DFT results

When LaCu3O6 in Imma is calculated with r²SCAN, the atomic volume is 12.7 A^3/atom.
We ran r²SCAN on Zr3CoZn in P4/mmm and found that its atomic volume is 18.7 A^3/atom.
We ran r²SCAN on PdVGe in No. 119 and found that its atomic volume is 17.1 A^3/atom.
When Ni5B3 in No. 130 is calculated with r²SCAN, the atomic volume is 9.2 A^3/atom.
When AlMn3Ta2 in No. 166 is calculated with r²SCAN, the atomic volume is 14.4 A^3/atom.
When Mg4BAsSe4 in P3m1 is calculated with r2SCAN+rVV10, the atomic volume is 18.8 A^3/atom.
We ran r²SCAN on SrLaAlO4 in I4mm (no spin) and found that its atomic volume is 12.7 A^3/atom.
We ran r²SCAN on Al5V2C5 in No. 194 and found that its atomic volume is 10.8 A^3/atom.
When AlHfMg in No. 63 is calculated with r²SCAN, the atomic volume is 19.8 A^3/atom.
We ran r2SCAN+rVV10 on Mg5Be7As8 in P21/m and found that its atomic volume is 16.5 A^3/atom.
When Ru2Fe4O11 in No. 9 is calculated with r2SCAN+U, the atomic volume is 10.3 A^3/atom.
We ran r2SCAN+rVV10 on Sb2Si3S6 in No. 2 and found that its atomic volume is 27.2 A^3/atom.
When NiHg2CuO4 in No. 13 is calculated with r²SCAN, the atomic volume is 12.9 A^3/atom.
When Ga2CrV4Ti in No. 160 is calculated with r²SCAN, the atomic volume is 14.4 A^3/atom.
We ran revTPSS on Pt2CoW in No. 139 and found that its atomic volume is 13.9 A^3/atom.
When BeY2Si2 in No. 63 is calculated with r²SCAN, the atomic volume is 19.2 A^3/atom.
When Ta3ZrB6 in No. 38 is calculated with r²SCAN, the atomic volume is 10.3 A^3/atom.
We ran r2SCAN+rVV10 on Y2La2Te7 in No. 12 (no spin) and found that its atomic volume is 31.1 A^3/atom.
When UNb3 in P21/m is calculated with r²SCAN, the atomic volume is 18.4 A^3/atom.
When TiMoAl2 in Immm is calculated with r²SCAN, the atomic volume is 15.4 A^3/atom.
We ran r²SCAN on W3InO9 in No. 8 (no spin) and found that its atomic volume is 13.9 A^3/atom.
We ran r²SCAN on Cu2Nb2B in No. 83 and found that its atomic volume is 13.0 A^3/atom.
When Ge2TeS6 in No. 5 is calculated with r2SCAN+rVV10, the atomic volume is 25.8 A^3/atom.
When LiSi2N3 in No. 36 is calculated with PBE0, the atomic volume is 9.7 A^3/atom.
We ran r²SCAN on Sn9Au6Li in No. 156 and found that its atomic volume is 23.8 A^3/atom.
We ran r²SCAN on Ga2Ge7 in No. 11 and found that its atomic volume is 22.3 A^3/atom.
We ran r²SCAN on Fe2GeO5 in Cc and found that its atomic volume is 10.1 A^3/atom.
When Pt3W in No. 139 is calculated with r²SCAN, the atomic volume is 15.2 A^3/atom.
When ScInO3 in R-3 is calculated with r²SCAN, the atomic volume is 12.2 A^3/atom.
We ran r2SCAN+U on Ni2HfO5 in P1 and found that its atomic volume is 10.5 A^3/atom.
When WOSe in No. 149 is calculated with r2SCAN+rVV10, the atomic volume is 16.1 A^3/atom.
When tetragonal LaC2 in I4/mmm is calculated with r²SCAN, the atomic volume is 17.1 A^3/atom. In the lab, it shows a volume of 16.95 Å³/atom (diffraction).